| Formula | Space group | System | Functional | Theoretical band gap [eV] | lab value |
|---|---|---|---|---|---|
| Cu3TaS2Te2 | Cmm2, no. 35 | uniaxial strain ∥ [010]: +3% | HSE06 | 1.90 | - |
| In6P2AsSb3 | P3m1, no. 156 | - | r²SCAN+rVV10 | 0.00 | - |
| In3Te4 | R-3m, no. 166 | uniaxial strain ∥ [1-100]: -0.75% | HISS+SOC | 0.00 | - |
| Rb2LiRhBr6 | P-3m1, no. 164 | uniaxial strain ∥ [11-20]: +1% | HSE06 | 2.79 | - |
| BaAl2SiSe6 | P1, no. 1 | (010) biaxial strain, ε = +1.2% | evGW0@PBEsol | 3.76 | - |
| NbMoGe4 | C2/m | - | GAM | 0.00 | - |
| Sc2PbTiO6 | R3 | - | HSE06 | 3.83 | - |
| Sn2SiC | P3m1, no. 156 | uniaxial strain ∥ [0001]: +2% | LDA | 0.00 | - |
| SrAg2Si2 | I4/mmm, no. 139 | - | r²SCAN+rVV10 | 0.00 | - |
| rock salt strontium oxide | - | (001) biaxial strain, ε = -0.8% | HSE06 | 4.74 | unstrained SrO (Fm-3m): band gap = 5.7 eV |
| ordered Ga0.75Al0.25N | P-43m, no. 215 | uniaxial strain ∥ [001]: +0.8% | PBEsol | 2.26 | Ga0.75Al0.25N (alloy, amorphous): optical gap = 4.1 eV (film, from transmission cutoff near 300 nm, UV-visible transmission) |
| 1T-NbTe2 | P-3m1 | at 0.5 GPa | HSE06+D3(BJ) | 0.00 | NbTe2 (phase not stated) at ambient pressure: band gap = 0 eV (metallic, no gap) |
| TlHI2 | C2/c, no. 15 | - | LDA | 2.67 | - |
| ordered Hg0.25Mg0.75Se0.75Te0.25 | P3m1, no. 156 | - | PBEsol | 0.50 | - |
| AlInO3 | P6_3/mmc, no. 194 | - | B1WC | 2.71 | - |
| TaRuN | P4/nmm | - | optPBE-vdW | 0.00 | - |
| Al2PSb | P3m1 | +3% biaxial strain in the (0001) plane, other dimensions held | HSE06 | 0.72 | - |
| cubic magnesium peroxide | - | ε_biax = -4.5% in the (001) plane, all other strains zero | HSE06 | 6.84 | MgO2 (Pa-3): optical gap = 4.41 eV (nanostructure, UV-Vis absorption) |
| Ti3TaIn2 | P4/mmm | - | LDA (VWN) | 0.00 | - |
| Sr3Bi2Se6 | R-3m, no. 166 | - | HSE06 | 1.24 | - |
| Sr2BaAl | P4mm | on the lattice of Sr2CaAl | HSE06 | 0.00 | - |
| ordered AlP0.8As0.2 | I-4, no. 82 | pressurized to 0.5 GPa | RS-DDH | 2.20 | - |
| beta-tellurium trioxide | - | uniaxial strain ∥ [0001]: +1% | HSE06 | 2.79 | unstrained TeO3 (VF3-type rhombohedral (phase I, beta-TeO3), R-3c): band gap = 3.25 eV (powder) |
| Sc3AuIn2 | P4/mmm, no. 123 | - | HSE12 | 0.00 | - |